| Compound | Space group | System | experiment | Method | Calculated energy band gap [eV] |
|---|---|---|---|---|---|
| YBaF5 | P4/mmm | -2.25% (001) biaxial strain, out-of-plane dimension fixed | - | HISS | 9.7 |
| monoclinic zirconium oxide | P21/c | under 10 GPa | ZrO2 (P21/c) at ambient pressure: band gap = 5.5 eV | revTPSS | 4.2 |
| PtCuCaSi2 | I-4m2 | - | - | r2SCAN+SOC | 0.0 |
| Al3AgAs2Te2 | P-4m2 | - | - | DD-RSH-CAM | 1.7 |
| GaZn2Ti3 | P4/mmm | - | - | HISS | 0.0 |
| ordered Ga0.4Al0.6As | Cm | under 4 GPa | - | HSE06 | 2.0 |
| AuCsTeSe2 | C2/c | - | - | PBEsol | 0.5 |
| ordered MgS0.25Te0.75 | Cm | -1% biaxial strain parallel to (001) | - | HSE06 | 2.8 |
| cubic Ca3PCl3 | - | - | - | TPSSh | 2.6 |
| AgNa3Cs2F6 | C2 | - | - | HSE06 | 4.7 |
| AlMn2Ge | I4mm | under uniaxial strain of +2% in the [110] direction | - | HSEsol | 0.0 |
| PdHfSc2 | P4/mmm | - | - | MS2 | 0.0 |